First-principles data

According to PBEsol, a vanadium atom occupying a W lattice site (site 3 of 4) in W₄Cr₃CN₆ (space group P3m1, no. 156) (8.33% V) (remark: doubtful) has a lattice constant a of 2.792 Å, a lattice constant c of 19.02 Å, a mean distance from the doped site to its 6 nearest neighbours of 2.120 Å and a change in volume per atom of -0.595 %.

According to r²SCAN, a Sb atom occupying a Ge lattice site (9-fold site) in CoWGe (space group P31m, no. 157) (1 in 9) has a lattice constant a of 6.029 Å, a lattice constant c of 3.888 Å, a mean distance from the doped site to its 9 nearest neighbours of 2.581 Å and a change in volume per atom of 1.935 %.

According to r²SCAN, a Ge atom occupying a Si lattice site in Al₅Si (space group P31m, no. 157) (1 in 12) (remark: doubtful: the k-mesh, or the interpolation on it, may be too coarse) has a lattice constant a of 4.889 Å and a lattice constant c of 4.535 Å.

At the PBEsol level, a Mn atom occupying a Ge lattice site in dinickel germanide (space group P6₃/mmc, no. 194) (8.33% Mn) shows a lattice constant a of 3.977 Å, a lattice constant c of 4.998 Å, a mean distance from the doped site to its 11 nearest neighbours of 2.521 Å and a change in volume per atom of -0.050 %.

According to r²SCAN, a S atom occupying a N lattice site (site 1 of 2) in In₄N₂PAs (space group P1, no. 1) (1 in 8) has a lattice constant a of 3.940 Å, a lattice constant b of 6.821 Å, a lattice constant c of 6.848 Å, a mean distance from the doped site to its 4 nearest neighbours of 2.689 Å and a change in volume per atom of 3.591 %.

According to r²SCAN, a Sb atom occupying a Sn lattice site in SnGa₃Ba₂ (space group Pmm2, no. 25) (1 in 4) has a lattice constant a of 4.499 Å, a lattice constant b of 5.172 Å, a lattice constant c of 7.822 Å, a mean distance from the doped site to its 3 nearest neighbours of 2.763 Å and a change in volume per atom of -0.160 %.

At the PBEsol level, NdCsS₂ (space group R-3m, no. 166) shows a lattice constant a of 4.163 Å, a lattice constant c of 23.73 Å, a density of 4.772 g/cm³, a mean distance to the nearest neighbour of 2.975 Å and a shortest distance between two atoms of 2.811 Å. In experiments on NdCsS2 (R-3m), a = 4.19, c = 23.926 Å.

At the r²SCAN level, Ti₂HfMg₃N₆ (space group C2/m, no. 12) shows a lattice constant a of 5.313 Å, a lattice constant b of 9.208 Å, a lattice constant c of 5.325 Å, a density of 5.827 g/cm³, a mean distance to the nearest neighbour of 2.126 Å and a β of the conventional cell of 109.4 °.

According to HSE06, Cd₃STe₂ (space group Imm2, no. 44) has a lattice constant a of 4.480 Å, a lattice constant b of 13.47 Å, a lattice constant c of 6.310 Å, a density of 5.448 g/cm³, a mean distance to the nearest neighbour of 2.651 Å and a shortest distance between two atoms of 2.552 Å.

According to r²SCAN, a P atom occupying a Si lattice site (site 4 of 5) in Si₄C (space group C2, no. 5) (1 in 32) has a lattice constant a of 10.95 Å, a lattice constant b of 4.990 Å, a lattice constant c of 7.824 Å, a mean distance from the doped site to its 2 nearest neighbours of 1.926 Å and a change in volume per atom of -0.550 %.

At the r²SCAN level, Cl substituting for Se in Hg3SSe2 (space group Cmc21) (8.33% Cl) shows a lattice constant a of 12.98 Å, a lattice constant b of 7.488 Å, a lattice constant c of 7.089 Å, a mean distance from the doped site to its 4 nearest neighbours of 2.951 Å and a change in volume per atom of 1.241 %.

According to r²SCAN, Sc₃Mg₅ (space group Cmmm, no. 65) has a lattice constant a of 7.328 Å, a lattice constant b of 10.06 Å and a lattice constant c of 4.997 Å.

According to r²SCAN, merenskyite (palladium ditelluride) has a lattice constant a of 4.070 Å and a lattice constant c of 5.221 Å. Experiment gives it a = 4.037, c = 5.132 Å (merenskyite).

According to r²SCAN, Ti substituting for Sc (13-fold site) in Sc3Ge2 (space group R-3) (1 in 18) has a lattice constant a of 8.012 Å, a lattice constant c of 16.72 Å, a mean distance from the doped site to its 13 nearest neighbours of 3.045 Å and a change in volume per atom of -1.274 %.

At the HSE06 level, ordered InP₀.₇₅As₀.₂₅ (space group P3m1, no. 156) shows a lattice constant a of 4.202 Å, a lattice constant c of 13.79 Å, a density of 4.938 g/cm³, a mean distance to the nearest neighbour of 2.569 Å and a shortest distance between two atoms of 2.560 Å.

At the r²SCAN level, ordered Ge₀.₄₃₇₅Si₀.₅₆₂₅ (space group Cm, no. 8) shows a lattice constant a of 12.98 Å, a lattice constant b of 3.917 Å, a lattice constant c of 13.55 Å and a β of the conventional cell of 100.1 °.

According to PBEsol, a P atom occupying a C lattice site in rock-salt niobium carbide (space group Fm-3m, no. 225) (1 in 16) has a lattice constant a of 4.491 Å, a mean distance from the doped site to its 6 nearest neighbours of 2.418 Å and a change in volume per atom of 2.927 %.

At the r²SCAN level, a Pt atom occupying an Au lattice site (next to 2 Al, 7 Au and 1 Sr) in Al₂Au₁₀Sr (space group P-1, no. 2) (1 in 20) shows a lattice constant a of 5.522 Å, a lattice constant b of 6.697 Å, a lattice constant c of 7.731 Å, a mean distance from the doped site to its 10 nearest neighbours of 2.913 Å and a change in volume per atom of -0.496 %.

At the HSE06 level, InPS2Se2 (space group P1) shows a lattice constant a of 5.942 Å, a lattice constant b of 5.945 Å and a lattice constant c of 6.175 Å.

At the r²SCAN level, Sc₆SiTe₅ (space group C2/m, no. 12) shows a lattice constant a of 7.161 Å, a lattice constant b of 12.40 Å, a lattice constant c of 7.152 Å, a density of 5.191 g/cm³, a mean distance to the nearest neighbour of 2.755 Å and a β of the conventional cell of 109.5 °.

According to r²SCAN, Co₂SrC₂ (space group I4/mmm, no. 139) has a lattice constant a of 3.359 Å and a lattice constant c of 10.86 Å.

According to PBEsol, Au₂EuGe₂ (space group I4/mmm, no. 139) has a lattice constant a of 4.419 Å, a lattice constant c of 10.34 Å, a density of 11.37 g/cm³, a mean distance to the nearest neighbour of 2.687 Å and a shortest distance between two atoms of 2.443 Å. Experimentally, Au2EuGe2 (I4/mmm) has a = 4.473, c = 10.34 Å (single crystal, single-crystal X-ray diffraction).

At the PBEsol level, Zr substituting for La in La3Pd2CuAl3 (space group P31m) (1 in 9) shows a lattice constant a of 7.190 Å, a lattice constant c of 4.123 Å, a mean distance from the doped site to its 11 nearest neighbours of 3.047 Å and a change in volume per atom of -2.246 %.

At the r²SCAN level, Ta substituting for W in RbWCl6 (space group R-3m) (1 in 4) shows a lattice constant a of 9.597 Å, a lattice constant c of 8.628 Å, a mean distance from the doped site to its 6 nearest neighbours of 2.358 Å and a change in volume per atom of 1.263 %.

At the r²SCAN level, TaVC₂ (space group C2/m, no. 12) shows a lattice constant a of 13.35 Å, a lattice constant b of 3.062 Å, a lattice constant c of 6.101 Å, a density of 10.51 g/cm³, a mean distance to the nearest neighbour of 2.116 Å and a β of the conventional cell of 103.4 °.

At the r²SCAN level, a Ge atom occupying a Si lattice site (13-fold site) in Zr₅Si₄ (space group P6₃/mcm, no. 193) (1 in 16) shows a lattice constant a of 8.230 Å, a lattice constant c of 5.652 Å, a mean distance from the doped site to its 13 nearest neighbours of 3.076 Å and a change in volume per atom of 0.230 %.

According to HSE06+D3, LuH2Br (space group R-3m) has a lattice constant a of 3.650 Å, a lattice constant c of 31.05 Å, a density of 7.145 g/cm³, a mean distance to the nearest neighbour of 2.304 Å and a mean spacing of the layers of 10.35 Å.

At the r²SCAN level, ordered Ge₀.₁₈₇₅Si₀.₈₁₂₅ (space group P1, no. 1) shows a lattice constant a of 5.481 Å, a lattice constant b of 6.712 Å and a lattice constant c of 10.25 Å.

At the r²SCAN level, S substituting for C in 3C-SiC (space group F-43m) (1 in 27) shows a lattice constant a of 4.381 Å, a mean distance from the doped site to its 4 nearest neighbours of 2.199 Å and a change in volume per atom of 1.720 %.

At the r²SCAN level, a Sn atom occupying an Al lattice site (5-fold site) in Al₃Pt₄Ca₂Si (space group P-4m2, no. 115) (1 in 12) shows a lattice constant a of 4.179 Å, a lattice constant c of 10.54 Å, a mean distance from the doped site to its 5 nearest neighbours of 2.656 Å and a change in volume per atom of 1.238 %.

At the r²SCAN level, Ag₈Cr (space group I4/mmm, no. 139) shows a lattice constant a of 8.694 Å, a lattice constant c of 4.099 Å, a density of 9.807 g/cm³, a mean distance to the nearest neighbour of 2.886 Å and a shortest distance between two atoms of 2.881 Å.

According to HSE06, F substituting for N in pyrite-type GeN2 (space group Pa-3) (3.12% F) has a lattice constant a of 4.673 Å, a mean distance from the doped site to its nearest neighbour of 2.041 Å and a change in volume per atom of 1.002 %.